First-principles data

## TlCuCdS2 in P2/c
DFT (PBEsol) results
volume per atom: 23.8 Å^3/atom

## Al$_2$SiO$_5$ in Pnnm
SCAN results
remark: doubtful: it includes the strain energy of another functional's geometry
ΔH$_f$: -3.30 eV/atom
experiment: formation enthalpy -2591.9 kJ/mol (andalusite, 298 K, adjusted within uncertainties for consistency among polymorphs, calorimetry and phase equilibria)

## Sc$_5$Pt$_4$Li in P4/mmm
MACE-MPA-0 (machine-learned potential) results
Hill shear modulus: 35.46 GPa
VRH-averaged elastic modulus E: 93.55 GPa
elastic constant C$_{11}$: 128.7 GPa
elastic constant C$_{12}$: 85.43 GPa
elastic constant C$_{13}$: 62.86 GPa
elastic constant C$_{33}$: 106.9 GPa

## Cu$_2$CdSiS$_2$Se$_2$ in C2, +0.75% shear strain between [100] and [010]
PBEsol+D3(BJ) results
calculated band gap E$_g$: 0.55 eV

## SnSc$_2$Se$_4$ in R$\bar{3}$m
OFR2 results
remark: doubtful: it includes the strain energy of another functional's geometry
ΔH$_f$: -1.35 eV/atom

## Sc$_2$MnAgC in P4/mmm, +0.75% shear strain between [001] and [110]
r2SCAN meta-GGA results
D(E) averaged from about 0.4 eV below to about 0.4 eV above E$_F$: 0.478 states/eV per atom
largest on-site spin moment: 3.367 μB
strain-induced change in total energy: 0.182 meV/atom
τ: 0.469 GPa

## MnCr$_2$SiSe$_6$ in R3, -2% biaxial strain in the (0001) plane
HSE06 hybrid DFT results
unit cell dimension a: 6.281 Å
c-axis length: 17.59 Å
ρ: 5.478 g/cm³
mean nearest-neighbour distance: 2.470 Å
shortest Mn nearest-neighbour distance: 2.568 Å
distance from Mn to its farthest first-shell neighbor: 2.716 Å

## Fe$_3$CoMn$_2$ in C2/m, -0.8% biaxial strain in the (001) plane
MEAM (force field) results
strain-induced change in total energy: 0.914 meV/atom
average of the two in-plane principal stresses (tension taken as positive): -1.565 GPa

## CuAuInAlTe$_4$ in I$\bar{4}$
DFT (PBEsol) results
calculated band gap E$_g$: 0.00 eV

## FeS2I in C2/m, +4.5% biaxial strain in the (001) plane, other dimensions held
PBEsol+DMFT results
calculated band gap E$_g$: 0.00 eV

## C17H10FN3O2 in P-1, at 1.5 GPa
rVV10 results
unit cell dimension a: 5.482 Å
cell parameter along the b axis: 7.058 Å
c-axis length: 15.51 Å
ρ: 1.728 g/cm³
mean nearest-neighbour distance: 1.189 Å
shortest F nearest-neighbour distance: 1.379 Å
experiment: C17H10FN3O2 (P-1): a = 5.803, b = 7.565, c = 15.752 Å (single crystal, 293 K, single-crystal X-ray diffraction, on the paper's own axes)

## YSeCl in Pmmn
r2SCAN+D3(BJ) results
remark: doubtful
hole conductivity effective mass (directional harmonic mean): 0.723 mₑ

## Mg2NbN3 in C2/c
r2SCAN meta-GGA results
elastic Debye temperature θ$_D$: 617.7 K

## EuCu$_2$Ga$_2$ in P4/nmm
HSE06 hybrid DFT results
magnetic moment per atom: 1.44 Bohr magnetons per atom

## Pd$_6$AuCu in P4/mmm
HSE06 hybrid DFT results
K$_0$: 166 GPa

## Cu$_2$HgSiSeTe$_3$ in Cm
TM results
remark: doubtful: it includes the strain energy of another functional's geometry
ΔH$_f$: -0.06 eV/atom